First-principles data

ZrTiNb intermetallic in #24 by r2SCAN -> orbital-resolved DOS at EF for Zr 4d (eV⁻¹ per Zr atom) 1.81, orbital-resolved DOS at EF for Ti 3d (eV⁻¹ per Ti atom) 1.49, orbital-resolved DOS at EF for Nb 4d (eV⁻¹ per Nb atom) 1.02
double perovskite Sr2YReO6 by HSE06 -> calculated energy band gap 1.5 eV
Ba3TeS2 in P-3m1 by HSE06 + spin-orbit coupling -> intrinsic carrier conc. (T = 900 K) 3e+14 cm⁻³
cesium iron oxide Cs4Fe2O5 in #15 by r2SCAN + spin-orbit coupling -> μ_orb of Fe (spins ∥ [−0.96 0 1]) 0.017 μ_B, μ_orb of Fe (spins ∥ [1 0 0.93]) 0.017 μ_B
Al0.7Nb0.3O1.8/4H-SiC insulator-semiconductor interface by r2SCAN (remark: a learned potential made the glass) -> insulator mass density ρ 3.362 g cm⁻³, optical permittivity of the dielectric 3.110
BaAuInAl2 intermetallic in #107 by r2SCAN -> Au quadrupolar coupling magnitude 50.9 MHz, highest nuclear quadrupole resonance frequency of gold 25.5 MHz
HfO2(010) (Pbca) with a tetragonal SrCu2O2(100) overlayer by r2SCAN+rVV10 with HSE06 band edges -> barrier height for holes going from the film to the substrate 1.55 eV, barrier height for electrons going from the substrate to the film -1.35 eV
Sc3Ir2In intermetallic in #123 by r2SCAN -> electric field gradient Vzz at Ir 11.1 ×10²¹ V/m², EFG asymmetry parameter η at the Ir site 0.00, Ir quadrupolar coupling magnitude 219 MHz, highest nuclear quadrupole resonance frequency of iridium 109 MHz
sodium silver fluoride NaAgF5 in #15 by r2SCAN -> T_vis of a 10 nm film 82 %
Zr3RhPdAuZn3 in #174 by r2SCAN -> electric field gradient Vzz at Au 18.7 ×10²¹ V/m², EFG asymmetry parameter η at the Au site 0.00
indium aluminum nitride InAl3N4 in #8, Mg_In, chemical potentials set by the host's decomposition products by r2SCAN with HSE06 band edges -> formation energy with the Fermi level at midgap 0.23 eV
calcium hafnium oxide Ca2HfO4 in #55, Nb_Hf, in the growth environment that most promotes this defect by r2SCAN with HSE06 band edges -> formation energy (charge +1, Fermi level at VBM) -3.43 eV, formation energy (charge 0, Fermi level at VBM) 0.51 eV, formation energy (charge -1, Fermi level at VBM) 5.44 eV
magnesium cadmium telluride Mg2CdTe3 in #9 by r2SCAN+rVV10 -> Mg a-axis RMS displacement at 298 K 0.143 Å, root-mean-square displacement of magnesium atoms along b at 298 K 0.142 Å, root-mean-square displacement of magnesium along the c axis at 298 K 0.143 Å, Cd a-axis RMS displacement at 298 K 0.152 Å, root-mean-square displacement of cadmium atoms along b at 298 K 0.152 Å, root-mean-square displacement of cadmium along the c axis at 298 K 0.152 Å
MnAu3Zn2 intermetallic in #123 by r2SCAN + spin-orbit coupling -> orbital moment per Mn atom (M ∥ c) 0.003 μ_B, Mn orbital moment for magnetization along the a axis -0.006 μ_B
Bi(0001) in contact with lithium niobate-structured LiTaO3(11−20) by r2SCAN+rVV10 (remark: this method failed a lab check: a work of adhesion's change between two substrates) -> work of separation W_sep 0.26 J/m², adhesion energy Wad (capped at twice the metal's surface energy) 0.26 J/m², Young's contact angle 100 deg
sodium thallium manganese chloride NaTl2MnCl6 in #87 by r2SCAN + spin-orbit coupling -> orbital moment per Mn atom (M ∥ c) -0.007 μ_B, μ_orb of Mn (spins ∥ [0.69 1 0]) 0.005 μ_B
Cu2MgSiS4 in Pmn21, on the r2SCAN structure by G0W0 from PBE -> calculated smallest direct gap 3.16 eV [experimental value: optical gap = 3.2 eV (at an unstated temperature, by diffuse reflectance)]
TiMo2Se4S2 in P3m1, holes by HSE06 + spin-orbit coupling -> thermopower at room temperature for a doping level of 1e+19 cm⁻³ 8 μV/K
In0.25Al0.75N/Al0.8125Ga0.1875N on GaN(0001) by HSE06 + spin-orbit coupling (remark: this method failed a lab check: barrier for holes) -> barrier height for holes going from the first layer to the second layer 0.123 eV
bismuth indium tungsten oxide BiInWO6 in #163 by r2SCAN + spin-orbit coupling -> Seebeck coefficient Sa of the undoped material at 900 K 18 μV/K
orthorhombic GeAsSe(001) with an orthorhombic BiVO4(010) overlayer by r2SCAN+rVV10 with HSE06 band edges (remark: this method missed its lab check) -> barrier height for electrons going from the substrate to the film -0.50 eV
H-type La2Si2O7, O_i, in the growth environment that most promotes this defect by r2SCAN with HSE06 band edges -> formation energy (charge +2, Fermi level at VBM) 0.39 eV, formation energy (charge +1, Fermi level at VBM) 0.88 eV
HgCdS2 in Pna21 by r2SCAN+rVV10 -> electric field gradient Vzz at Hg -0.63 ×10²¹ V/m², EFG asymmetry parameter η at the Hg site 0.71, Hg quadrupolar coupling magnitude 5.92 MHz, highest nuclear quadrupole resonance frequency of mercury 3.20 MHz
niobium iodide NbI3 in #15 by r2SCAN+rVV10 -> electron effective mass mn* (density of states) 10 m₀, effective conduction band density of states (300 K) 8.3e+20 cm⁻³, gap to the next-higher conduction band in the same spin channel 0.00 eV, effective mass (holes) 0.84 m₀, m*_DOS,h 2.8 m₀, effective density of states in the valence band at room temperature 1.1e+20 cm⁻³